DFT results

We ran vdW-DF3-opt2 on chalcopyrite ZnGeAs2 and found that its V/N is 22.9 A^3/atom. Measurements on ZnGeAs2 (I-42d) find a volume of 22.40 Å³/atom (diffraction).

When orthorhombic LaGaO3 is calculated with RPBE, the V/N is 12.6 A^3/atom. As measured, LaGaO3 (Pnma) has a volume of 11.74 Å³/atom (diffraction).

When AlB2-type LuB2 [P6/mmm] is calculated with LDA, the V/N is 10.6 A^3/atom. In experiments on it, the volume is 11.26 Å³/atom (diffraction).

We ran B3LYP on L21 Mn2VAl and found that its V/N is 15.0 A^3/atom.

We ran r2SCANh on hexagonal LaBr3 and found that its V/N is 31.8 A^3/atom. In the lab, it shows a volume of 30.98 Å³/atom (diffraction).

We ran RPBE on Cs2Ag2TiS4 [P42/mcm] and found that its V/N is 31.4 A^3/atom. Experimentally, it has a volume of 27.35 Å³/atom (153 K, diffraction).

When B20 CrSi is calculated with r2SCAN, the V/N is 12.3 A^3/atom. When it is measured, the volume is 12.33 Å³/atom (diffraction).

We ran BEEF-vdW on K2B4O7 [P-1] and found that its V/N is 12.5 A^3/atom. Experimentally, it has a volume of 11.92 Å³/atom (diffraction).

We ran r2SCAN+D4 on Fe2MnGa [Fm-3m] and found that its V/N is 12.6 A^3/atom.

When Cs2HgCl4 [Pnma] is calculated with BLYP, the V/N is 43.4 A^3/atom. Experimentally, it has a volume of 35.38 Å³/atom (diffraction).

When cubic Laves phase YAl2 is calculated with PBE0, the V/N is 20.2 A^3/atom.

We ran r2SCAN on tetragonal LaC2 and found that its V/N is 17.1 A^3/atom. Experiment gives it a volume of 16.95 Å³/atom (diffraction).

We ran LAK on Bi12GeO20 [I23] and found that its V/N is 16.9 A^3/atom. In the lab, Bi12GeO20 (I23) shows a volume of 15.82 Å³/atom (diffraction).

When CrB-type YSi [Cmcm] is calculated with vdW-DF3-opt2, the V/N is 21.4 A^3/atom.

We ran r2SCAN+rVV10 on Cu6Sn5 [C2/c] and found that its V/N is 17.4 A^3/atom. Measurements on it find a volume of 17.78 Å³/atom (diffraction).

We ran MACE-MPA-0 (a learned potential that was trained on PBE), at its own relaxed structure and not DFT's on LuAg2 [I4/mmm] and found that its V/N is 20.5 A^3/atom.

We ran RPBE on C14 NbFe2 and found that its V/N is 13.5 A^3/atom.

When TbB4 [P4/mbm] is calculated with MS2, the V/N is 10.0 A^3/atom. As measured, it has a volume of 10.22 Å³/atom (diffraction).

When AuSe [C2/m] is calculated with optB88-vdW, the V/N is 24.1 A^3/atom. When it is measured, the volume is 23.02 Å³/atom (diffraction).

We ran LAK on Sm2Ti2O5S2 [I4/mmm] and found that its V/N is 15.7 A^3/atom. In the lab, it shows a volume of 15.22 Å³/atom (diffraction).

We ran r2SCAN on Ba3Gd2P4S16 [Pbcn] and found that its V/N is 25.6 A^3/atom. In experiments on it, the volume is 24.87 Å³/atom (293 K, diffraction).

When InI [Cmcm] is calculated with r2SCAN0, the V/N is 38.2 A^3/atom. Measurements on it find a volume of 37.20 Å³/atom (diffraction).

When orthorhombic CuFe2S3 is calculated with OFR2, the V/N is 17.6 A^3/atom. As measured, it has a volume of 18.59 Å³/atom (diffraction).

We ran HSE06 on Na2O2 [P-62m] and found that its V/N is 12.3 A^3/atom. In experiments on Na2O2 (P-62m), the volume is 12.40 Å³/atom (diffraction).

We ran PBEsol on CsCdInTe3 [C2/c] and found that its V/N is 39.6 A^3/atom. In experiments on CsCdInTe3 (C2/c), the volume is 39.58 Å³/atom (293 K, diffraction).

When RbAg2SbS4 [P3221] is calculated with r2SCAN+D4, the V/N is 26.4 A^3/atom. As measured, it has a volume of 26.49 Å³/atom (diffraction).

We ran r2SCAN+D3 on CsOH [Cmc21] and found that its V/N is 18.1 A^3/atom.

We ran vdW-DF-cx on YCl3 [C2/m] and found that its V/N is 30.8 A^3/atom. When it is measured, the volume is 31.05 Å³/atom (diffraction).

When LuAu2 [I4/mmm] is calculated with revPBE, the V/N is 20.8 A^3/atom.

When orthorhombic Ba2SiO4 [Pnma] is calculated with revPBE+D3, the V/N is 16.1 A^3/atom. Experiment gives it a volume of 15.84 Å³/atom (diffraction).

We ran r2SCAN+rVV10 on Lu5In3 [P63/mcm] and found that its V/N is 26.4 A^3/atom.

We ran BEEF-vdW on PdCrO2 delafossite and found that its V/N is 11.7 A^3/atom.